{"formula": "TiNi martensite", "case": "uniaxially strained by +1% along [100]", "xc": "HSE06", "mean atomic volume [Å³/atom]": 13.5, "experimental value": "unstrained TiNi (P21/m): volume = 13.64 Å³/atom (diffraction)"}
{"formula": "AgCs₅Br₄", "sg": "I4/mmm, No. 139", "xc": "PET-MAD-S 1.6 (machine-learned potential)", "mean atomic volume [Å³/atom]": 49.6}
{"formula": "Ga₃In₃Sb₂AsP₃", "sg": "Cm, No. 8", "xc": "r²SCAN", "mean atomic volume [Å³/atom]": 26.0}
{"formula": "rutile VO₂", "case": "at p = 5 GPa", "xc": "HSE12s", "mean atomic volume [Å³/atom]": 9.4, "experimental value": "VO2 (P42/mnm) at ambient pressure: volume = 9.77 Å³/atom (diffraction)"}
{"formula": "GaIn₂Y₂N₅", "sg": "R-3m, No. 166", "xc": "PBEsol", "mean atomic volume [Å³/atom]": 12.6}
{"formula": "ordered Na₀.₅Li₁.₅S", "sg": "P-4m2, No. 115", "xc": "LDA", "mean atomic volume [Å³/atom]": 16.6}
{"formula": "PdCo₂Pt", "sg": "P4mm, No. 99", "xc": "PBEsol", "mean atomic volume [Å³/atom]": 12.8}
{"formula": "rosiaite-type CaSb₂O₆", "case": "biaxially strained by -3% in the (0001) plane", "xc": "PBEsol", "mean atomic volume [Å³/atom]": 13.1, "experimental value": "unstrained CaSb2O6 (P-31m): volume = 13.27 Å³/atom (294 K, diffraction)"}